| compound | symmetry | system | method | remark | result | expt. |
|---|---|---|---|---|---|---|
| Cd2HgSeTeS | C2 | - | PBEsol+D3(BJ) | - | atomic volume 28.3 Å3/atom | - |
| Pd1 Pt1 Ru2 | P4/mmm, #123 | - | r²SCAN | - | atomic volume 14.3 Å3/atom | - |
| Mn1 Pt8 | I4/mmm, #139 | shear strain of +6.75% between the [100] and [001] directions | v2-sregTM | - | magnetic moment 0.53 μB/atom | - |
| Cd1 Mg1 Pd3 Si1 | R3m, #160 | under uniaxial strain of -1.6% in the [1$\bar{1}$00] direction | r²SCAN | - | electronic density of states near the Fermi level (within about 0.2 eV) 0.197 states/eV per atom; total energy per atom referenced to zero strain 2.043 meV/atom; longitudinal stress in uniaxial tension (+) or compression (−) -2.517 GPa | - |
| ordered Ga$_{0.8}$Al$_{0.2}$Sb | I$\bar{4}$m2, #119 | - | PET-OMAD-S (machine-learned potential) | - | wavenumber of the lowest-lying optical phonon at the Brillouin zone centre (negative if imaginary) 43.89 cm^-1; lattice thermal conductivity at 300 K, averaged over x, y and z 22.76 W/m-K; κ$_L$ perpendicular to c at 300 K 25.30 W/m-K; κ$_l$,avg (300 K, no isotope scattering) 23.15 W/m-K | - |
| ordered Ga$_{0.5}$Al$_{0.5}$P$_{0.5}$Sb$_{0.5}$ | Pmm2, #25 | - | PBEsol | doubtful: the gap is so narrow that the bands may be inverted | effective mass of electrons 0.15 m_0 | - |
| Cd2 Hg1 S2 Se1 | P1, #1 | - | r2SCAN+D3(BJ) | - | atomic volume 22.8 Å3/atom | - |
| cubic barium zirconium oxide | - | [001] axis strained by +2%, remaining dimensions unchanged | HSE06 | - | calculated electronic band gap 4.56 eV | unstrained BaZrO3 (perovskite, Pm-3m): band gap = 5.0 eV (powder, optical spectroscopy) |
| Be4SeTe3 | P-4m2 | at 6 GPa | LDA | - | calculated minimum direct band gap 1.490 eV | - |
| Nb1 Ni1 V2 | P4/mmm, #123 | - | MACE-MPA-0 (machine-learned potential) | - | Voigt–Reuss–Hill shear modulus 35.01 GPa; E$_{Hill}$ 98.32 GPa; C$_{11}$ 227.4 GPa; C$_{12}$ 175.2 GPa; C$_{13}$ 125.6 GPa; C$_{33}$ 236.3 GPa | - |
| Cd1 O8 S2 Sr1 | R$\bar{3}$, #148 | in the unit cell of SrMgS$_2$O$_8$ | r²SCAN | - | static relative permittivity 7.8 | - |
| ordered Sr$_{0.5}$Ba$_{0.5}$O | I4$_1$/amd, #141 | - | optB88-vdW | - | atomic volume 19.5 Å3/atom | - |
| Cd1 Pb5 Se6 | C2/m, #12 | - | HSE06 | - | atomic volume 28.3 Å3/atom | - |
| Z phase (TaCrN) | - | ε$_{biax}$ = -0.75% in the (001) plane | r²SCAN | without LO-TO splitting | highest Γ-point phonon frequency 611 cm^-1 | - |
| As1 N3 Sc4 | Pm$\bar{3}$m, #221 | - | r2SCAN-L | - | atomic volume 13.8 Å3/atom | - |
| ordered TiRhAs$_{0.5}$P$_{0.5}$ | P$\bar{4}$m2, #115 | - | HSEsol | - | atomic volume 15.6 Å3/atom | - |